Simulation summary

orthorhombic TaMo2 in Fmmm
functional: DFT-PBE
electronic density of states near the Fermi level (within about 0.2 eV): 0.534 states/eV per atom
mean carrier speed at the Fermi energy: 7.288 10⁵ m/s

trigonal PbSiGe2 in P3m1, pressurized to 3 GPa
functional: DFT-PBEsol
average volume per atom: 25.6 Å^3/atom

hexagonal NiAgCu2In2 in P-6m2
functional: PET-OMat-S (machine-learned potential)
ΔE_f: 0.10 eV/atom

WMoRu2Co4 in Amm2, +1% biaxial strain in the (001) plane
functional: PET-OMat-S (machine-learned potential)
average volume per atom: 12.6 Å^3/atom

rutile hafnium oxide, under uniaxial strain of -2% in the [100] direction
functional: WC
strain energy: 2.071 meV per atom
uniaxial stress σ (positive in tension): -2.505 GPa

trigonal Ga3P2As in P3m1
functional: B3LYP
calculated min. direct gap: 2.029 eV

cubic boron phosphide, (001)-plane biaxial strain: +2.25%, cell clamped out of plane
functional: DFT-HSE06
calculated bandgap: 1.75 eV
experiment: unstrained BP (F-43m): band gap 2.2 eV (powder, optical spectroscopy)

trigonal W4SeTe7 in P3m1
functional: rev-vdW-DF2
average volume per atom: 24.8 Å^3/atom